Simulation summary

Calculations on TiGeO4 in Cmmm (-0.75% uniaxial strain along [001]) with rigid-ion Morse (force field) yield a mean atomic volume of 10 Å3/atom.
With GGA-PBEsol, we obtain for cubic TiRuNiAl in F-43m a mean atomic volume of 13 Å3/atom.
Experimentally, BP (F-43m) has a volume of 11.77 Å³/atom (diffraction). With AFQMC, we obtain for c-boron monophosphide a mean atomic volume of 12 Å3/atom.
Calculations on tetragonal InSn in P4/mmm (3 GPa) with r²SCAN yield a mean atomic volume of 25 Å3/atom.
With PET-MAD-S 1.6 (machine-learned potential), we obtain for orthorhombic Pd₉AlIn₂ in Immm a mean atomic volume of 16 Å3/atom.
With r²SCAN, we obtain for cubic Mg₃Lu in Fm-3m a mean atomic volume of 24 Å3/atom.
Calculations on orthorhombic NiCoAl in Cmcm with HSE06 (remark: doubtful) yield a mean atomic volume of 12 Å3/atom.
With PBEsol+D3(BJ), we obtain for trigonal Ca₃S₂Te in P-3m1 a mean atomic volume of 24 Å3/atom.
When Ba3In2O6 (I4/mmm) is measured, the volume is 17.33 Å³/atom (diffraction). With GGA-PBEsol, we obtain for tetragonal Ba₃In₂O₆ in I4/mmm a mean atomic volume of 17 Å3/atom.
Calculations on gamma-trigermanium tetranitride (under uniaxial strain of +2% in the [001] direction) with GGA-PBEsol yield a mean atomic volume of 10 Å3/atom.
With LDA, we obtain for trigonal BaMgAu₂V₂O₈ in P-3 a mean atomic volume of 13 Å3/atom.
Calculations on monoclinic MgHgTe₂ in Cm with HSE06 yield a mean atomic volume of 35 Å3/atom.
Calculations on tetragonal HfTiZrNi₄Sb₄ in I-4 with N12 yield a mean atomic volume of 19 Å3/atom.
With LDA, we obtain for Hf3NbC2N2 in P-6m2 a mean atomic volume of 11 Å3/atom.
When AgAlO2 (Pna21) is measured, the volume is 12.73 Å³/atom (diffraction). Calculations on β-silver aluminium oxide with LDA yield a mean atomic volume of 12 Å3/atom.
In experiments on Ba2ZnO3 (C2/c), the volume is 17.36 Å³/atom (diffraction). With HSE06, we obtain for orthorhombic Ba₂ZnO₃ in Pnma a mean atomic volume of 17 Å3/atom.
Calculations on orthorhombic Nb₃Cr in Immm with GGA-PBEsol yield a mean atomic volume of 16 Å3/atom.
When ZnGeN2 (Pna21) is measured, the volume is 11.40 Å³/atom (diffraction). With PET-OMat-S+D3(BJ) (machine-learned potential), we obtain for chalcopyrite zinc germanium dinitride a mean atomic volume of 11 Å3/atom.
Calculations on monoclinic Cs₂NaInI₄ in P2/m with r²SCAN yield a mean atomic volume of 48 Å3/atom.
With GGA-PBEsol, we obtain for tetragonal LiLuS₂ in I4₁/amd a mean atomic volume of 19 Å3/atom.
With GGA-PBEsol, we obtain for C5Ge2Si3 in R3m a mean atomic volume of 11 Å3/atom.
With r²SCAN, we obtain for monoclinic KCP in Cc a mean atomic volume of 31 Å3/atom.
Calculations on CrRu in Pm-3m with GGA-PBEsol yield a mean atomic volume of 13 Å3/atom.
With GGA-PBEsol, we obtain for orthorhombic LuInO₃ in Imma a mean atomic volume of 13 Å3/atom.